DFT results

crystal & symmetry & case & theory & result & experiment \\
\hline
VNbS4 & P-6m2 & - & HSEsol & calculated band gap 0.0 eV & - \\
tetragonal La$_3$TiAl$_2$O$_9$ & P4/mmm & -2% axial strain in the [110] direction & PET-OMat-S (machine-learned potential) & energy relative to the unstrained cell 4.036 meV/atom; uniaxial stress, positive in tension -5.696 GPa & - \\
wurtzite ZnS & P63mc & - & PBEsol+D3 & volume 19 Å³/atom & volume 19.81 Å³/atom (diffraction) \\
elpasolite-type Cs$_2$KAgF$_6$ & - & - & PBE+D4 & volume 20 Å³/atom & volume 19.31 Å³/atom (diffraction) \\
fluorite-type PtSn2 & Fm-3m & - & DFT (PBE) & density of states within about 0.2 eV of the Fermi level 0.362 states/eV per atom & - \\
rhombohedral Cd$_6$As$_3$Sb & R-3m & - & DFT (PBEsol) & energy of formation 0.1 eV/atom & - \\
trigonal Ru$_2$PtNi & P3m1 & - & DFT (PBEsol) & energy of formation 0.0 eV/atom & - \\
tetragonal Fe$_4$CoNi$_3$ & I4/mmm & - & DFT (PBEsol) & net moment 1.6 μB/atom & - \\